{"formula": "D019 Ti₃Ga", "xc": "DFT (PBEsol)", "volume [Å³ per atom]": 15.7, "experimental value": "volume = 16.54 Å³/atom (diffraction)"}
{"formula": "HfTa3Pt8", "sg": "Immm", "xc": "MACE-MPA-0 (machine-learned potential)", "volume [Å³ per atom]": 16.7}
{"formula": "BaSiN₂", "sg": "I-42d", "case": "under biaxial strain of +2.4% in the (110) plane", "xc": "DFT (PBEsol)", "volume [Å³ per atom]": 14.5, "experimental value": "unstrained BaSiN2 (Cmce): volume = 15.09 Å³/atom (150 K, diffraction)"}
{"formula": "zinc-blende GaSb", "sg": "F-43m", "case": "at 4 GPa", "xc": "DFT-LDA", "volume [Å³ per atom]": 26.0}
{"formula": "Y₂NiZn", "sg": "P4/mmm", "xc": "rMS-RPBEl", "volume [Å³ per atom]": 21.2}
{"formula": "Cu₃AuAl₄", "sg": "P4/mmm", "xc": "PET-OMat-S (machine-learned potential)", "remark": "doubtful: it relaxed to a cell whose proportions differ from the given one's by over 8%", "volume [Å³ per atom]": 14.1}
{"formula": "Ag₃C₃N₃TeS₂", "sg": "Cm", "xc": "DFT-LDA", "volume [Å³ per atom]": 22.6}
{"formula": "KNaMg₂As₂", "sg": "P4mm", "xc": "DFT (r2SCAN)", "volume [Å³ per atom]": 25.0}
{"formula": "Ti₃NbCu₂Al₆", "sg": "R3m", "xc": "r²SCAN+D3(BJ)-ATM", "volume [Å³ per atom]": 14.9}
{"formula": "TaRh₂", "sg": "P2₁/m", "xc": "r²SCAN+D3(BJ)-ATM", "volume [Å³ per atom]": 14.9}
{"formula": "Sr2ScO3Cl", "sg": "P4/nmm", "xc": "r²SCAN+D3(BJ)-ATM", "volume [Å³ per atom]": 16.6}
{"formula": "Ba₂SH₂", "sg": "P-3m1", "xc": "PET-OMAD-S (machine-learned potential)", "volume [Å³ per atom]": 24.9}
{"formula": "In₂AlGaAs₂Sb₂", "sg": "Pm", "case": "under biaxial strain of -1.5% in the (001) plane", "xc": "DFT (r2SCAN)", "volume [Å³ per atom]": 28.1}
{"formula": "Na₂CdGeSe₄", "sg": "I-42m", "xc": "vdW-DF3-opt1", "volume [Å³ per atom]": 23.6}
{"formula": "CS₁₄", "sg": "R-3m", "case": "4.5 GPa", "xc": "rVV10", "volume [Å³ per atom]": 21.1, "experimental value": "CS14 (R-3m) at ambient pressure: volume = 25.30 Å³/atom (diffraction)"}
{"formula": "RbSiH₂", "sg": "C2", "case": "under biaxial strain of +2% in the (100) plane", "xc": "PET-MAD-S 1.6+D3(BJ) (machine-learned potential)", "volume [Å³ per atom]": 25.0}